Simulation summary

1. SrZn2As2 (space group I4/mmm): r2SCAN + SOC r²SCAN bandgap including SOC 0.38 eV
2. CsRbGeI4 (space group I4mm): r2SCAN + SOC r²SCAN bandgap including SOC 0.89 eV
3. BaAg2SiTe2S2 (space group C2): r2SCAN + SOC r²SCAN bandgap including SOC 0.89 eV
4. SrCaH2Cl2 (space group P4mm): r2SCAN + SOC r²SCAN bandgap including SOC 4.32 eV
5. Ta₂TeO₈ (space group #12): r2SCAN + SOC r²SCAN bandgap including SOC 3.31 eV
6. Sc₄Ti₃O₁₂ (scandium titanium oxide) (space group #2): r2SCAN + SOC r²SCAN bandgap including SOC 3.28 eV
7. CuAu-ordered copper aluminum sulfide: r2SCAN + SOC r²SCAN bandgap including SOC 1.93 eV; vs experiment: CuAlS2 (I-42d): band gap 3.5 eV (optical absorption and thermoreflectance)
8. LiRhSnO₄ (lithium rhodium tin oxide) (space group #74): r2SCAN + SOC r²SCAN bandgap including SOC 1.82 eV
9. NaV₃O₆(SO₄)₂ (space group #155): r2SCAN + SOC r²SCAN bandgap including SOC 2.25 eV
10. AlSbTe₃ (space group #11): r2SCAN + SOC r²SCAN bandgap including SOC 0.06 eV
11. Ba₂BiGa₁₁O₂₀ (barium bismuth gallium oxide) (space group #8): r2SCAN + SOC r²SCAN bandgap including SOC 3.62 eV
12. Na₃TaS₄ (sodium tetrathiotantalate) (space group #43): r2SCAN + SOC r²SCAN bandgap including SOC 2.98 eV